At the r2SCAN meta-GGA level, Li5PSe (space group P4/mmm) (on the lattice of Li5PS) shows a minimum optical phonon frequency ω_min at the Γ point (imaginary modes negative) of 141.3 1/cm, a mean electronic dielectric constant ε_∞ of 5.457, an isotropically averaged refractive index n(λ → ∞) of 2.336 and a birefringence n_∥ − n_⊥ relative to the optic axis of 0.001.
At the HSE06 hybrid DFT level, tetragonal Ta₈Al₂SiGe (space group P422, no. 89) shows a bulk modulus K of 210 GPa.
At the DFT (PBEsol) level, β-Ge3N4 (space group P63/m) (-2% biaxial strain in the (10-10) plane) (remark: without LO-TO splitting) shows an ω_max(Γ) of 920 1/cm. When unstrained Ge3N4 (Fd-3m) is measured, the highest zone-centre phonon is 856 cm⁻¹ (powder, Raman spectroscopy).
According to r2SCAN+D3(BJ), trigonal TlSiS₃ (space group P3̄1m, no. 162) has a calculated bandgap of 0.54 eV.
According to DD-r2SCANH, cubic MgHfIrAl (space group F4̄3m, no. 216) has a calculated smallest valence-to-conduction band gap at the same k-point of 1.937 eV.
According to DFT-LDA, In5AlP4As2 (space group P3m1) has a formation energy of -0.26 eV/atom.
According to r2SCAN meta-GGA, orthorhombic V₂W₂CN₃ (space group Pmm2, no. 25) has an intrinsic resistivity at 300 K of 35.5 micro-ohm cm.
According to r2SCAN meta-GGA, monoclinic Li₂Ga₂SeTe₃ (space group C2, no. 5) (remark: doubtful) has an average electron effective mass of 0.50 mₑ.
According to r2SCAN meta-GGA, Sc2TaNbO8 (space group C2) has a mean electronic dielectric constant ε_∞ of 5.022 and an isotropically averaged refractive index n(λ → ∞) of 2.241.
At the rev-vdW-DF2 level, trigonal HfSnS₄ (space group P3m1, no. 156) (under uniaxial strain of +4.5% in the [11̄00] direction) shows an average volume per atom of 23.2 A^3/atom.
At the DFT (PBEsol) level, trigonal BaCdO₂ (space group P3₁21, no. 152) shows an average volume per atom of 19.2 A^3/atom. In experiments on BaCdO2 (Pnma), the volume is 16.86 Å³/atom (diffraction).
According to PET-OMat-S (machine-learned potential), tetragonal GeSi₅C₆ (space group P4̄m2, no. 115) has an average volume per atom of 10.7 A^3/atom.
At the r2SCAN meta-GGA level, ScGa4AlN6 (space group P3m1) shows an ε(0) of 10.3.
According to MACE-MPA-0 (machine-learned potential), KNaLiAs (space group R3m) has an isotropic shear modulus μ (Hill approximation) of 9.67 GPa, a polycrystalline Young's modulus (Hill) of 23.89 GPa, an elastic stiffness c11 of 44.42 GPa, an elastic stiffness c12 of 13.14 GPa, an elastic stiffness c13 of 8.59 GPa and an elastic stiffness c33 of 12.80 GPa.
At the PET-MAD-S 1.6 (machine-learned potential) level, orthorhombic In₂Ga₃As₂Sb₃ (space group Imm2, no. 44) shows a minimum optical phonon frequency ω_min at the Γ point (imaginary modes negative) of 38.79 1/cm.
According to HISS, Nb4CuSn (space group I422) has a calculated bandgap of 0.00 eV.